Simulation summary

We ran r2SCAN meta-GGA on the beryllium cadmium mercury selenide BeCdHgSe3 [#156] and found that its C13 is 41.58 GPa, its C33 is 121.4 GPa, its C44 is 15.14 GPa, its Poisson's ratio from the Hill-averaged bulk and shear moduli is 0.358, its polycrystalline longitudinal elastic wave velocity v_l is 3.543 km/s and its speed of sound (shear waves, polycrystal) is 1.666 km/s.

We ran MACE-MPA-0 (machine-learned potential) on NbOsO4 [Cmmm] (remark: without LO-TO splitting) and found that its highest optical phonon frequency at Γ is 599 cm^-1.

When MoZrCN [P4/mmm] (on the lattice of HfZrCN) is calculated with DFT (PBEsol), the Debye temperature Θ_D from the average sound velocity is 620.8 K.

We ran r2SCAN meta-GGA on L12-ordered Fe3Pt and found that its volume is 13.1 Å^3/atom. In the lab, Fe3Pt (Pm-3m) shows a volume of 12.97 Å³/atom (diffraction).

We ran DFT (PBEsol) on HfNiGeSi [#31] ((010) biaxial strain, ε = -1.2%) and found that its maximum first-shell bond length around nickel is 2.481 Å and its out-of-plane strain normal to (010) is 1.194 %.

When intermetallic Li2Ca [#227] is calculated with PET-OMat-S (machine-learned potential), the volume is 27.7 Å^3/atom. When it is measured, the volume is 28.94 Å³/atom (diffraction).

We ran HSE06@PBE on AlB3P4 [#38] and found that its calculated energy gap is 1.20 eV.

When Ga2AsSb [P-4m2] (on the lattice of In2AsSb) is calculated with DFT-LDA, the modulus of rigidity (Hill average) is 26.40 GPa, the Hill Young's modulus E_H is 55.38 GPa, the C11 is 58.10 GPa, the C12 is -2.91 GPa, the C13 is 5.74 GPa and the C33 is 50.78 GPa.

We ran DFT (PBEsol) on cadmium telluride ((001) biaxial strain, ε = -2%) and found that its volumetric mass density is 5.906 g cm⁻³, its nearest-neighbor distance averaged over all atoms is 2.800 Å, its shortest Cd–X distance (X in the first shell) is 2.800 Å, its maximum first-shell bond length around cadmium is 2.800 Å and its out-of-plane strain normal to (001) is 2.675 %. Experiment gives unstrained CdTe (cubic, F-43m) a density of 5.86 g/cm³.

We ran DFT (PBEsol) on GeHf5N8 [#216] (remark: doubtful) and found that its direction-averaged hole mass m_h (harmonic mean) is 0.642 m0.

When Fe4O3F5 [#38] (uniaxial [010] strain of -2.25%) is calculated with DFT (PBE), the maximum first-shell bond length around fluorine is 2.180 Å and the mean strain normal to the load axis is 0.497 %.

We ran r2SCAN meta-GGA on calcium metaplumbate [#140] and found that its volumetric mass density is 6.949 g cm⁻³, its nearest-neighbor distance averaged over all atoms is 2.212 Å, its lattice parameter a is 5.771 Å, its unit cell dimension c is 8.476 Å and its average distance from the Ca site to its 8 nearest neighbors is 2.696 Å.